DFT results

Task: estimate the DFT-PBEsol result for orthorhombic ordered Mo0.375W0.625 (Cmmm).
Answer: electron-phonon interaction constant lambda 0.324 and electronic mean free path at T = 300 K 14.93 nm

Task: estimate the DFT-r2SCAN result for orthorhombic AlCuNi (Imm2) (with the lattice vectors of PtCuAl).
Answer: electron-phonon interaction constant lambda 0.325 and electronic mean free path at T = 300 K 9.156 nm

Q: What does DFT-r2SCAN give for monoclinic CuMo (P21/m) (with the lattice vectors of MoAg)?
A: The electron-phonon interaction constant lambda is 0.582 and the electronic mean free path at T = 300 K is 4.340 nm.

Q: What does DFT-PBEsol give for orthorhombic Al2CuIr (Cmme) (remark: doubtful)?
A: The electron-phonon interaction constant lambda is 0.227 and the electronic mean free path at T = 300 K is 50.44 nm.

Task: estimate the DFT-r2SCAN result for orthorhombic Al2CuRu (Cmmm).
Answer: electron-phonon interaction constant lambda 0.275 and electronic mean free path at T = 300 K 12.28 nm

Q: What does DFT-PBEsol give for orthorhombic CNNbW (Pmn21)?
A: The electron-phonon interaction constant lambda is 0.116 and the electronic mean free path at T = 300 K is 22.86 nm.

Q: What does DFT-r2SCAN give for orthorhombic AuNi5Sn2 (Amm2)?
A: The electron-phonon interaction constant lambda is 0.205 and the electronic mean free path at T = 300 K is 9.789 nm.

Task: estimate the DFT-r2SCAN result for orthorhombic Ca2Pd2Sn (Immm).
Answer: electron-phonon interaction constant lambda 0.313 and electronic mean free path at T = 300 K 10.05 nm

Q: What does DFT-r2SCAN give for orthorhombic NbW (Cmme)?
A: The electron-phonon interaction constant lambda is 0.365 and the electronic mean free path at T = 300 K is 10.90 nm.

Task: estimate the DFT-r2SCAN result for cubic MoNbV4 (F-43m).
Answer: electron-phonon interaction constant lambda 0.141 and electronic mean free path at T = 300 K 15.02 nm

Q: What does DFT-r2SCAN give for orthorhombic RuTi3 (Cmcm)?
A: The electron-phonon interaction constant lambda is 0.540 and the electronic mean free path at T = 300 K is 3.675 nm.

Q: What does DFT-r2SCAN give for MnP-type WP (Pnma)?
A: The electron-phonon interaction constant lambda is 0.480 and the electronic mean free path at T = 300 K is 4.743 nm.
Experimentally, WP (Pnma) has an electron–phonon coupling constant of 0.453 (single crystal, by McMillan's formula, McMillan formula).

Task: estimate the DFT-PBEsol result for monoclinic C3Ti2W (Cm).
Answer: electron-phonon interaction constant lambda 0.857 and electronic mean free path at T = 300 K 1.528 nm

Task: estimate the DFT-r2SCAN result for TaTi2Mo3Al2 (C2) (remark: doubtful).
Answer: electron-phonon interaction constant lambda 1.157 and electronic mean free path at T = 300 K 1.270 nm

Q: What does DFT-r2SCAN give for W (Im-3m) (+2.25% uniaxial strain along [110])?
A: The electron-phonon interaction constant lambda is 0.261 and the electronic mean free path at T = 300 K is 18.77 nm.
When unstrained W (Im-3m) is measured, the electron–phonon coupling constant is 0.28 (empirical, from tunnelling, Tc and specific heat).

Task: estimate the DFT-r2SCAN result for monoclinic C2NbW2Zr (Pm).
Answer: electron-phonon interaction constant lambda 0.442 and electronic mean free path at T = 300 K 6.099 nm

Q: What does DFT-PBEsol give for cubic Al4HfTa (F-43m) (with the lattice vectors of HfZrAl4)?
A: The electron-phonon interaction constant lambda is 0.384 and the electronic mean free path at T = 300 K is 6.393 nm.

Task: estimate the DFT-PBEsol result for Ni2GaAl (Fm-3m).
Answer: electron-phonon interaction constant lambda 0.360 and electronic mean free path at T = 300 K 13.39 nm

Task: estimate the DFT-r2SCAN result for monoclinic CNVW (Pm) (with the lattice vectors of TaWCN) (remark: doubtful).
Answer: electron-phonon interaction constant lambda 0.088 and electronic mean free path at T = 300 K 22.14 nm

Task: estimate the DFT-r2SCAN result for monoclinic AlNi3YZn (P2/m).
Answer: electron-phonon interaction constant lambda 0.279 and electronic mean free path at T = 300 K 8.744 nm

Task: estimate the DFT-r2SCAN result for rutile IrO2 ((110)-plane biaxial strain: -1.2%).
Answer: electron-phonon interaction constant lambda 0.167 and electronic mean free path at T = 300 K 15.85 nm

Q: What does DFT-r2SCAN give for TiAuZn2 (Fm-3m)?
A: The electron-phonon interaction constant lambda is 0.651 and the electronic mean free path at T = 300 K is 2.780 nm.

Task: estimate the DFT-PBEsol result for orthorhombic CHfNTa (Pmma) (with the lattice vectors of HfZrCN).
Answer: electron-phonon interaction constant lambda 0.599 and electronic mean free path at T = 300 K 4.727 nm

Task: estimate the DFT-r2SCAN result for orthorhombic IrPt (Pmmn).
Answer: electron-phonon interaction constant lambda 0.400 and electronic mean free path at T = 300 K 6.599 nm

Q: What does DFT-r2SCAN give for VAl (P21/m)?
A: The electron-phonon interaction constant lambda is 0.320 and the electronic mean free path at T = 300 K is 6.323 nm.

Task: estimate the DFT-r2SCAN result for cubic CoMgRuSi (F-43m).
Answer: electron-phonon interaction constant lambda 0.144 and electronic mean free path at T = 300 K 24.88 nm

Task: estimate the DFT-r2SCAN result for monoclinic AuPd2 (C2/c).
Answer: electron-phonon interaction constant lambda 0.403 and electronic mean free path at T = 300 K 9.444 nm

Task: estimate the DFT-r2SCAN result for orthorhombic B4Ca2Ni2Rh3 (Fmmm).
Answer: electron-phonon interaction constant lambda 0.256 and electronic mean free path at T = 300 K 10.06 nm

Task: estimate the DFT-r2SCAN result for TiNbAl6 (C2/m).
Answer: electron-phonon interaction constant lambda 0.161 and electronic mean free path at T = 300 K 13.88 nm

Q: What does DFT-r2SCAN give for cubic Rh3Sn (Pm-3m) (with the lattice vectors of Ni3Sn)?
A: The electron-phonon interaction constant lambda is 0.309 and the electronic mean free path at T = 300 K is 10.08 nm.

Q: What does DFT-r2SCAN give for orthorhombic MoNiSi (Imma)?
A: The electron-phonon interaction constant lambda is 0.483 and the electronic mean free path at T = 300 K is 3.815 nm.

Q: What does DFT-r2SCAN give for IrPdIn (C2/m)?
A: The electron-phonon interaction constant lambda is 0.384 and the electronic mean free path at T = 300 K is 4.809 nm.